DFT results

Calculations on CoPtPd6Si8 (Pm) (on the lattice of CoPtNi6Si8) with DFT (r2SCAN) yield a density of states within about 0.4 eV of the Fermi energy of 0.198 states/eV per atom.

Calculations on Rb2InGaAs2O (Cm) with r2SCAN-L (remark: doubtful) yield a direction-averaged hole mass m_h (harmonic mean) of 0.402 m0.

With WC, we obtain for AgCuHgGeSe4 (Ama2) a density of states within about 0.4 eV of the Fermi energy of 0.405 states/eV per atom.

With non-SCC DFTB+LJ (tight binding), we obtain for monoclinic benzene (C6H6) (P2_1/c) (external pressure of 3 GPa) (remark: doubtful) a direction-averaged hole mass m_h (harmonic mean) of 7.044 m0.

Calculations on LaPdPb2 (Cmcm) with DFT (r2SCAN) yield a heat of formation of -0.62 eV atom⁻¹.

With hybrid DFT (HSE06), we obtain for Cd2HfTiO6 (R3) (ε_[0001] = -3%, uniaxial) a computed electronic band gap of 4.77 eV.

Calculations on Mg3Ni2In2 (R-3m) with MACE-MPA-0 (machine-learned potential) (remark: without LO-TO splitting) yield a top zone-centre optical mode of 280 cm^-1.

With DFT (PBEsol), we obtain for Sr4Li4AsPBi2 (P-6m2) an electron band mass of 0.38 m0.

With evGW@r2SCAN, we obtain for C8H6Se2 (P2_1/c) (cell parameters taken from C8H6S2) a computed electronic band gap of 4.27 eV.

Calculations on Au7Ag2 (P-31m) with hybrid DFT (HSE06) yield a heat of formation of -0.03 eV atom⁻¹.

With hybrid DFT (HSE06), we obtain for Hf5Fe4Au (P4/mmm) (on the lattice of Ti5Fe4Au) a density of states within about 0.2 eV of the Fermi energy of 0.299 states/eV per atom.

Calculations on YZrPt2 (P4/mmm) with PET-OMAD-S (machine-learned potential) yield a wavenumber of the lowest-lying optical phonon at the Brillouin zone centre (negative if imaginary) of 65.01 cm^-1.

With DFT (PBEsol), we obtain for Sc2IrCo (P4/mmm) a wavenumber of the lowest-lying optical phonon at the Brillouin zone centre (negative if imaginary) of 130.1 cm^-1.

Calculations on NiIn4 (Im-3m) with hybrid DFT (HSE06) yield a computed electronic band gap of 0.00 eV.

Calculations on Na4NpO5 (I4/m) with SevenNet-0 (machine-learned potential) yield a heat of formation of -2.25 eV atom⁻¹. Experiment gives it a formation enthalpy of -2300 kJ/mol (298.15 K, solution calorimetry).

With DFT (PBEsol), we obtain for Ti3CrTe6 (R-3) a c13 of 33.56 GPa, a c33 of 81.85 GPa, a c44 of 61.85 GPa, a largest on-site spin moment of 2.685 μB, an isotropic Poisson ratio (VRH) of 0.181 and a polycrystalline longitudinal sound velocity of 4.043 km/s.

Calculations on FeGe2 (P4/mmm) (spins alternating (110) planes) with WC yield a density of states within about 0.4 eV of the Fermi energy of 0.580 states/eV per atom and a largest on-site spin moment of 0.000 μB. Measurements on FeGe2 (tetragonal Al2Cu type, I4/mcm) find an ordered moment of 1.2 μB (for Fe).

Calculations on W3FeS4 (P-1) with PBEsol+DMFT yield a max. long-lived d moment (PM state) of 2.951 μB and a max. instantaneous d moment of 3.050 μB.

With DFT (PBEsol), we obtain for ZrRuMnAl (F-43m) (+0.8% uniaxial strain along [001]) a mass per unit volume of 7.696 g cm⁻³, a mean distance to the closest neighbouring atom of 2.679 Å, a shortest Al–neighbor distance in the first coordination shell of 2.679 Å, a longest center-to-vertex distance in the Al coordination polyhedron of 2.679 Å and a mean lateral strain ε_lat of -0.271 %.

With DFT (r2SCAN), we obtain for Ti4CoCu (P4/mmm) a heat of formation of -0.20 eV atom⁻¹.

With DFT (PBEsol), we obtain for ZnSe (zinc(II) selenide) (P6_3mc) (remark: without LO-TO splitting) a top zone-centre optical mode of 245 cm^-1. In the lab, ZnSe (zincblende, F-43m) shows a highest zone-centre phonon of 207 cm⁻¹ (Raman scattering).

Calculations on V3AlN2 (P6_3/mmc) with r2SCAN+rVV10 yield a density of states within about 0.4 eV of the Fermi energy of 0.831 states/eV per atom.

With DFT (PBEsol), we obtain for B19 TiAu (Pmma) (at 2.5 GPa) a longest center-to-vertex distance in the Ti coordination polyhedron of 2.910 Å and a volume strain ε_V of -1.551 %.

Calculations on C18H10Cl2P2O4 (P21/c) with HSE06+D3(BJ) yield an atomic volume of 11.1 A^3/atom.